formula, symmetry, case, method, remark, result, expt.
rhombohedral RhRu (11-20) surface, "R-3m, no. 166", film 6.7 angstroms in thickness, GGA-PBE, -, surface energy 2.7 J/m², -
orthorhombic SnGeO4, "Pnc2, no. 30", "point defect Vac(Sn)^0, 24-atom cell, chemical potentials of the pure elements", GGA-PBE, -, formation energy 10.4 eV, -
tetragonal Pb4Pt (100) surface, "P4/nbm, no. 125", film 10.0 angstroms in thickness, r2SCAN meta-GGA, -, density of states within about 0.2 eV of the Fermi level 0.469 states/eV per atom, -
C15 Ir2Ca, "Fd-3m, no. 227", -, GGA-PBEsol, -, lattice constant a 7.485 Å, a = 7.545 Å (powder)
hexagonal manganese diboride (MnB2), "P6/mmm, no. 191", "point defect Zr(Mn), 1 out of 8", GGA-PBEsol, doubtful, substitution energy -0.8 eV, -
SrMgO4, P21/c, -, DFT-LDA, doubtful: it includes the strain energy of another functional's geometry, formation energy -2.1 eV per atom, -
monoclinic Te2Se, "C2, no. 5", "point defect Bi(Se), 1 out of 8", MS2, doubtful: it includes the strain energy of another functional's geometry, substitution energy 0.2 eV, -
ZnTe, -, "(10-10) film, about 11 Å thick", HSE06@PBE, -, electron affinity 3.3 eV, -
monoclinic SnZrS4, "P2/m, no. 10", -, DFT-LDA, without LO-TO splitting, highest zone-center phonon frequency 331 cm⁻¹, -
tetragonal lutetium niobate (LuNbO4), "I4_1/amd, no. 141", -, GGA-PBE, -, volume 14 Å³ per atom, -
Janus PtSSe, "P3m1, no. 156", "point defect Vac(S)^0, 27-atom cell, chemical potentials of the pure elements", PBE+D3(BJ), -, formation energy 2.2 eV, -
rhombohedral Pb2CGe (11-20) surface, "R3m, no. 160", film 6.1 angstroms in thickness, GGA-PBEsol, "doubtful: the cells may differ in a second way, such as a distortion that only some of them made, so their differences needn't come from the stated change", mean distance to the nearest neighbour 2.183 Å; distance between the film's outermost nuclei 5.425 Å; shortest distance between two atoms 1.309 Å, -
rock-salt gallium nitride, -, -, r2SCAN meta-GGA, -, volume 9 Å³ per atom, GaN (P63mc): volume = 11.52 Å³/atom (diffraction)
rhombohedral Al2AsSb, "R3m, no. 160", -, PET-OMAD-S (machine-learned potential), -, formation energy -0.2 eV per atom, -
monoclinic NbAsBr, "Cm, no. 8", -, MACE-MPA-0 (machine-learned potential), doubtful: it relaxed to a cell whose proportions differ from the given one's by over 8%, formation energy -0.5 eV per atom, -
monoclinic Ni3PtCo2Si6, "Pm, no. 6", "point defect Pd(Ni) (site 1 of 3), x_Pd = 16.7%", DFT-LDA, -, density of states within about 0.4 eV of the Fermi level 0.287 states/eV per atom, -
trigonal W4S3Se3Te2, "P3m1, no. 156", "point defect Bi(Te) (site 1 of 2), 1 out of 6", rev-vdW-DF2, "doubtful: the moment doesn't fit the electron count, so bands are partly filled on this k-mesh", net spin moment of the cell 0.590 μB; largest spin moment on one atom 0.087 μB, -
NiAs-type titanium monosulfide (10-10) surface, -, film 8.3 angstroms in thickness, GGA-PBE, -, density of states within about 0.2 eV of the Fermi level 1.099 states/eV per atom, -
delta′-niobium nitride, "P6_3/mmc, no. 194", -, GGA-PBEsol, -, lattice constant a 2.953 Å; lattice constant c 5.494 Å; density 8.557 g/cm³; mean distance to the nearest neighbour 2.189 Å; shortest distance between two atoms 2.189 Å, "a = 2.968, c = 5.535 Å (δ (NbN II), hexagonal, X-ray powder diffraction); NbN (B1 (NaCl), Fm-3m): density = 8.43 g/cm³"
PdFeMnSi, -, "(110) film, ca. 8 Å thick, outermost iron exchanged for copper", RPBE, -, net magnetic moment 1.1 μB per atom, -
boron phosphide (BP), -, "(110) film, ca. 10 Å thick, outermost phosphorus exchanged for nitrogen", GGA-PBE, -, ionization potential 4.8 eV, -
trigonal In2SeS, "P-3m1, no. 164", "sheet, 1 monolayer", rSCAN, doubtful, electron affinity 4.3 eV, -
ZrHfS2Se2, -, sheet, GGA-PBEsol, -, calculated band gap 0.4 eV, -
RhO2, P42/mnm, "(100) surface, 4.5 Å film", SevenNet-l3i5 (machine-learned potential), -, surface energy 1.3 J/m², -